Simulation summary

r2SCAN+U run on trirutile-type lithium hexafluoromolybdate(IV) finished: average volume per atom = 11.1 A^3/atom [experimental value: volume 11.21 Å³/atom (diffraction)]
r2SCANh run on As2CdTe5Tl2 in P3m1, no. 156 finished: average volume per atom = 31.8 A^3/atom
r2SCAN meta-GGA run on GeNi2Sr in R-3m, no. 166 finished: average volume per atom = 19.0 A^3/atom
optB86b-vdW run on ScOI in R-3m finished: average volume per atom = 20.3 A^3/atom
r2SCAN+D4 run on Cd2SCl2 in I-4m2 finished: average volume per atom = 26.9 A^3/atom
r2SCAN+D4 run on ClF3GeZn in Pmn21, no. 31 finished: average volume per atom = 18.8 A^3/atom
r2SCAN meta-GGA run on Ca2La2Sb3 in I213, no. 199 finished: average volume per atom = 32.2 A^3/atom
r2SCAN+rVV10 run on O12P2PbSiSn4 in Iba2, no. 45 finished: average volume per atom = 16.0 A^3/atom
r2SCAN+rVV10 run on ordered Na1.5Li0.5WO4 in P1, no. 1 finished: average volume per atom = 11.9 A^3/atom
r2SCAN meta-GGA run on ScIn2Te3 in P-3m1 finished: average volume per atom = 30.6 A^3/atom
r2SCAN+rVV10 run on BaThO3 (barium thorate) in Imma, no. 74 finished: average volume per atom = 18.1 A^3/atom [experimental value: BaThO3 (Pm-3m): volume 17.98 Å³/atom (diffraction)]
r2SCAN meta-GGA run on CeRuSi3 in I4mm, no. 107 finished: average volume per atom = 17.5 A^3/atom
r2SCAN+rVV10 run on C4N4PbRu in P21, no. 4 finished: average volume per atom = 19.9 A^3/atom
r2SCAN meta-GGA run on CaIn2 in P63/mmc, no. 194 finished: average volume per atom = 27.0 A^3/atom
r2SCAN meta-GGA run on B2O9W2 in Pc, no. 7 finished: average volume per atom = 14.7 A^3/atom
DFT (PBEsol) run on CaNa2O4Pb in P2/m, no. 10 finished: average volume per atom = 13.4 A^3/atom
DFT (PBE) run on La2Pd2Yb in Cmmm, no. 65 finished: average volume per atom = 28.6 A^3/atom
r2SCAN meta-GGA run on Al3Re in Immm, no. 71 finished: average volume per atom = 14.5 A^3/atom
r2SCAN meta-GGA run on PdTl2 in I4/mcm, no. 140 finished: average volume per atom = 22.5 A^3/atom [experimental value: volume 21.58 Å³/atom (diffraction)]
DFT (PBE) run on AsCuN2V4 in P-6m2, no. 187 finished: average volume per atom = 11.6 A^3/atom
r2SCAN+rVV10 run on Li4Zn3Si in P-6m2 finished: average volume per atom = 16.0 A^3/atom
r2SCAN+rVV10 run on CI3MgNS in Pmn21, no. 31 finished: average volume per atom = 30.3 A^3/atom
r2SCAN meta-GGA run on Y5RuGa in C2 finished: average volume per atom = 27.4 A^3/atom
r2SCAN meta-GGA run on BaTi3Bi4 in Fmmm finished: average volume per atom = 26.6 A^3/atom